GdC2 (I4/mmm): calculated and measured properties

Density. Calculations give 6.93 g/cm³ with r2SCAN and 7.188 g/cm³ with PBEsol. In the lab it is 6.939 g/cm³ (X-ray) and 6.93 g/cm³ (CaC2 type).

Formation energy. Calculations give -0.278 eV/atom with vdW-DF-cx, -0.247 eV/atom with BEEF-vdW, with its ensemble's spread, -0.328 eV/atom with optB88-vdW, -0.32 eV/atom with RPA, on the r²SCAN structure, -0.182 eV/atom with HSE06, -0.189 eV/atom with PBEsol, -0.221 eV/atom with HSE06+D3, -0.287 eV/atom with B3LYP, -0.275 eV/atom with vdW-DF3-opt2, -0.187 eV/atom with PBE, -0.309 eV/atom with r2SCAN, -0.183 eV/atom with MACE-MPA-0 (a learned potential that was trained on PBE), at its own relaxed structure and not DFT's, -0.185 eV/atom with LDA and -0.175 eV/atom with PBE0. Measurements give -25 kcal/mol, or -0.361 eV/atom (formation enthalpy, 298 K) and -101.2 kJ/mol, or -0.3496 eV/atom (formation enthalpy, 298 K, solid-state galvanic cell).

Lattice constant a. Calculations give 3.788 Å with B3LYP, 3.82 Å with BLYP, 3.735 Å with PBE, 3.691 Å with PBE+D3, 3.701 Å with vdW-DF3-opt2, 3.767 Å with BEEF-vdW, 3.673 Å with HSE06+D3, 3.724 Å with r2SCAN, 3.67 Å with PBEsol, 3.632 Å with LDA, 3.703 Å with optB86b-vdW, 3.759 Å with rVV10, 3.727 Å with PBE0 and 3.728 Å with HSE06. Measurements give 3.718 Å (diffraction) and 3.71 Å (CaC2 type, tetragonal).